Simulation summary

When TmNi10Si2 (P4/nmm) is calculated with PBE, the lattice parameter along the a axis is 8.135 Å and the cell length c is 4.656 Å. Experiment gives it a = 8.168, c = 4.654 Å (diffraction).
When HfSSe (P3m1) (under uniaxial strain of +1% in the [11-20] direction) is calculated with HSE06, the theoretical lowest direct band-gap energy E_dir is 2.312 eV.
When ScInGa2O6 (Cm) is calculated with SevenNet-0+D3(BJ) (machine-learned potential), the minimum optical phonon frequency ω_min at the Γ point (imaginary modes negative) is 71.67 cm^-1.
We ran revPBE on TiHfPb2O6 (Pmm2) and found that its theoretical band gap Eg is 2.44 eV.
When Al2YScO6 (Fm-3m) is calculated with PBEsol, the CBM effective mass is 0.63 m_0.
When Mo3WTe8 (Pmm2) (under uniaxial strain of -1% in the [001] direction) is calculated with rev-vdW-DF2, the E_strain is 0.998 meV per atom and the uniaxial stress (tension positive) is -1.217 GPa.
We ran LDA on HgSr (Pm-3m) and found that its mean atomic volume is 28.6 Å3/atom. Experimentally, it has a volume of 30.16 Å³/atom (diffraction).
We ran vdW-DF2 on GaSb and found that its theoretical band gap Eg is 0.00 eV. In experiments on it, the band gap is 0.72 eV (sphalerite).